Computed values

Q: What does PBEsol+DMFT give for monoclinic Mn2VO4 in C2/m (in the unit cell of Zn2VO4)?
A: The largest lasting moment of a d shell in the paramagnet is 4.728 μB and the largest instantaneous moment of a d shell is 4.756 μB.

Task: estimate the r2SCAN result for cubic BaMg4La in F-43m.
Answer: formation energy -0.1 eV per atom

Q: What does MACE-MPA-0 (machine-learned potential) give for Sc2Ag2AlGa in Amm2?
A: The volume is 19 Å³ per atom.

Task: estimate the GFN1-xTB (tight binding) result for trigonal ordered Ga0.75Al0.25N in P3m1 (biaxially strained by -1.2% in the (0001) plane).
Answer: energy relative to the unstrained cell 2.514 meV/atom and mean in-plane stress, positive in tension -2.668 GPa

Task: estimate the SevenNet-0 (machine-learned potential) result for tetragonal aluminum orthotantalate in I4_1md.
Answer: volume 11 Å³ per atom
In experiments on AlTaO4 (C2/m), the volume is 11.73 Å³/atom (diffraction).

Task: estimate the vdW-DF3-opt2 result for hexagonal NaGeSb in P6_3mc (biaxially strained by +2% in the (0001) plane).
Answer: volume 28 Å³ per atom

Q: What does LDA give for tetragonal Ag2CuIn in I4/mmm (remark: doubtful: it includes the strain energy of another functional's geometry)?
A: The formation energy is 0.0 eV per atom.

Q: What does r²SCAN50 give for orthorhombic ordered In0.4Ga0.2Al0.4Sb in Imm2?
A: The computed smallest direct gap is 2.852 eV.

Q: What does PBEsol give for orthorhombic TiAuAl in Immm (remark: without LO-TO splitting)?
A: The highest zone-center phonon frequency is 354 cm⁻¹.

Task: estimate the PET-MAD-S 1.6 (machine-learned potential) result for AlB2-type yttrium disilicide (under uniaxial strain of +1.6% in the [0001] direction) (remark: without LO-TO splitting).
Answer: highest zone-center phonon frequency 405 cm⁻¹

Q: What does r²SCAN+D3(BJ)-ATM give for tetragonal CsMg2GaSe4 in I-42m?
A: The mean electron effective mass is 0.21 electron masses.

Q: What does r2SCAN give for Y2LuAlS6 in R3?
A: The lowest optical phonon at the zone centre (negative if imaginary) is 89.23 cm⁻¹, the mean electronic relative permittivity is 5.994, the long-wavelength refractive index (mean over directions) is 2.448 and the birefringence (extraordinary less ordinary index) is -0.017.

Task: estimate the SevenNet-l3i5 (machine-learned potential) result for rhombohedral ordered Ga0.8Al0.2P0.4As0.6 in R3m (biaxially strained by +3% in the (0001) plane).
Answer: energy relative to the unstrained cell 17.29 meV/atom and mean in-plane stress, positive in tension 3.953 GPa

Task: estimate the OFR2 result for monoclinic CsK2TlCl4 in P2/m.
Answer: formation energy -1.8 eV per atom

Q: What does HISS give for V2Al3 in P-1?
A: The volume is 14 Å³ per atom.

Task: estimate the rVV10 result for InGaS2Se in Cmc21.
Answer: hole mass (harmonic mean over directions) 0.734 m_e, shear modulus (Hill average) 18.77 GPa, Young's modulus (Hill average) 48.36 GPa and Poisson's ratio (Hill average) 0.288

Task: estimate the HSE06 result for hexagonal ordered Si0.5Sn0.5 in P6_3mc (biaxially strained by +2% in the (0001) plane).
Answer: computed band gap 0.5 eV

Q: What does PBEsol give for Na5PS in P4/mmm (remark: doubtful)?
A: The hole mass (harmonic mean over directions) is 0.697 m_e.

Q: What does r2SCAN give for orthorhombic ordered In0.5Al0.5As0.5Sb0.5 in P222_1?
A: The volume is 29 Å³ per atom.

Task: estimate the SevenNet-l3i5 (machine-learned potential) result for orthorhombic CuAsS in Pmn2_1.
Answer: formation energy -0.1 eV per atom
In the lab, CuAsS (Pnma) shows a formation enthalpy of -64.3 kJ/mol (at 298 K, by electromotive force measurements).

Task: estimate the Stillinger-Weber (force field) result for trigonal Cd2ZnSe2Te in P3m1.
Answer: lowest optical phonon at the zone centre (negative if imaginary) 57.01 cm⁻¹

Task: estimate the r2SCAN result for KSbTe2 in P4mm.
Answer: volume 40 Å³ per atom

Q: What does r2SCAN give for orthorhombic CGe3Si6 in Imm2?
A: The density is 3.505 g/cm³, the mean distance to the nearest neighbour is 2.280 Å, the lattice constant a is 3.760 Å, the lattice constant b is 3.760 Å, the lattice constant c is 26.70 Å and the mean distance from the C site to its 4 nearest neighbours is 2.159 Å.

Q: What does PBEsol give for trigonal CaAu2Se2 in P-3m1?
A: The elastic constant C44 is 0.97 GPa and the Poisson's ratio (Hill average) is 0.423.